Simulation summary

[HSE] orthorhombic Hf₃MgN (Cmcm, orthorhombic), arsenic on the nitrogen site (As_{N}), dopant: As, 16.7%: density of states within about 0.4 eV of the Fermi energy = 0.376 states/eV per atom
[r²SCAN] monoclinic Ca₃LaSr₂Te₆ (C2/m, monoclinic), neutral vacancy on the tellurium sublattice (V_{Te}) (next to 3 Ca and 3 Sr), periodic cell with 36 atoms: density of states within about 0.4 eV of the Fermi energy = 0.323 states/eV per atom
[vdW-DF-cx] monoclinic C₃GeSi₄Sn₂ (Cm, monoclinic): density of states within about 0.4 eV of the Fermi energy = 0.183 states/eV per atom
[r²SCAN] monoclinic Al₅InN₄P₂ (Cm, monoclinic), neutral vacancy on the aluminum sublattice (V_{Al}) (site 5 of 5), periodic cell with 36 atoms: density of states within about 0.4 eV of the Fermi energy = 0.146 states/eV per atom
[BEEF-vdW] orthorhombic HfSiW (Pnma, orthorhombic), titanium on the hafnium site (Ti_{Hf}), sublattice concentration 1/8: density of states within about 0.4 eV of the Fermi energy = 0.414 states/eV per atom
[HSE] cubic AgMgSn (F4̄3m, cubic), neutral magnesium antisite on the silver site (Mg_{Ag}), periodic cell with 24 atoms: density of states within about 0.4 eV of the Fermi energy = 0.292 states/eV per atom
[GGA-PBEsol] orthorhombic AuIn₃SbSn (Pmm2, orthorhombic), zinc on the tin site (Zn_{Sn}), sublattice concentration 1/4: density of states within about 0.4 eV of the Fermi energy = 0.442 states/eV per atom
[HSE] ScFe2Pt9 (P4/mmm) (remark: not the ground state): density of states within about 0.4 eV of the Fermi energy = 0.360 states/eV per atom, spin polarisation in the vicinity of the Fermi level = -6.40 %, Voigt–Reuss–Hill shear modulus = 109.9 GPa, modulus of elasticity (Hill average) = 285.8 GPa, single-crystal elastic constant C11 = 337.4 GPa, single-crystal elastic constant C12 = 189.7 GPa
[HSE03] monoclinic Cu₃Si (C2/m, monoclinic), neutral vacancy on the copper sublattice (V_{Cu}) (site 2 of 3), periodic cell with 32 atoms: density of states within about 0.4 eV of the Fermi energy = 0.260 states/eV per atom
[WC] orthorhombic Pt₂Ta (Immm, orthorhombic), neutral vacancy on the tantalum sublattice (V_{Ta}), periodic cell with 27 atoms: density of states within about 0.4 eV of the Fermi energy = 0.564 states/eV per atom
[HSE] hexagonal AlB₂ (P6/mmm, hexagonal), gold on the aluminum site (Au_{Al}), dopant: Au, 6.25%: density of states within about 0.4 eV of the Fermi energy = 0.117 states/eV per atom
[GGA-PBEsol] orthorhombic Ga₃GeSr₂Zn₄ (C222, orthorhombic), neutral gallium antisite on the zinc site (Ga_{Zn}) (site 3 of 3), periodic cell with 30 atoms: density of states within about 0.4 eV of the Fermi energy = 0.333 states/eV per atom
[HSEsol] orthorhombic HfNTi₂ (Cmmm, orthorhombic), silicon on the titanium site (Si_{Ti}), sublattice concentration 1/18: density of states within about 0.4 eV of the Fermi energy = 0.356 states/eV per atom
[r²SCAN] fct CoPt: density of states within about 0.4 eV of the Fermi energy = 0.831 states/eV per atom, spin polarisation in the vicinity of the Fermi level = -64.20 %, maximum spin magnetic moment on a single atom = 2.170 μ_B [measured: ordered moment 1.7 μB (for Co, on a powder)]
[HSE] tetragonal AgSb₅Sn₄ (I4/mmm, tetragonal), neutral silver antisite on the tin site (Ag_{Sn}) (site 1 of 2), periodic cell with 50 atoms: density of states within about 0.4 eV of the Fermi energy = 0.420 states/eV per atom
[HISS] tetragonal Al₅CuHf (P4/mmm, tetragonal), neutral boron interstitial (Bᵢ), periodic cell with 28 atoms: density of states within about 0.4 eV of the Fermi energy = 0.323 states/eV per atom